Computed values

Compound, Symmetry, Case, Functional, Remark, Result, lab value
L12 Ni3Ge, -, +1.6% [111] uniaxial strain, DFT-LDA, -, lowest optical phonon at the zone centre (negative if imaginary) 162.9 cm⁻¹, -
Ta2PtTi3, R-3m, -, HSE06 hybrid DFT, -, energy of formation -0.41 eV per atom, -
Ba2Ga2O5, No. 12, -, HSE06+BSE, -, refractive index at 589 nm with excitons 2.039, -
HfZr2TiO8, No. 6, under biaxial strain of +3% in the (001) plane, MACE-MPA-0+D3(BJ) (machine-learned potential), -, volume 20.6 Å³ per atom, -
YLu5Ru4In2, No. 139, -, PET-MAD-S 1.6 (machine-learned potential), -, bulk modulus 95 GPa, -
Ga2AlNP2, I-4m2, -, MS-PBEl, doubtful: the cell isn't fully relaxed, energy of formation -0.31 eV per atom, -
AgAlS2, No. 33, P = 6 GPa, r2SCAN+D4, -, volume 19.5 Å³ per atom, AgAlS2 (P3m1) at ambient pressure: volume 18.14 Å³/atom (diffraction)
ZnGeAsSb, No. 9, -, r2SCAN meta-GGA, -, density 5.479 g/cm³; mean distance to the nearest neighbour 2.498 Å; lattice constant a 8.347 Å; lattice constant b 8.348 Å; lattice constant c 7.130 Å; β of the conventional cell 125.2 °, -
BeZn2S3, Imm2, at 3 GPa, r2SCAN+D3(BJ)-ATM, -, static permittivity 7.8, -
GeSi6C7, I-4m2, -, MGGAC, -, hole mass (harmonic mean over directions) 0.517 m_e, -
9R perovskite BaSiO3, -, under biaxial strain of +1.2% in the (11-20) plane, DFT (PBEsol), without LO-TO splitting, top optical phonon 774 cm⁻¹, -
Ti4MoWC4, No. 6, -, DFT (PBEsol), -, volume 11.4 Å³ per atom, -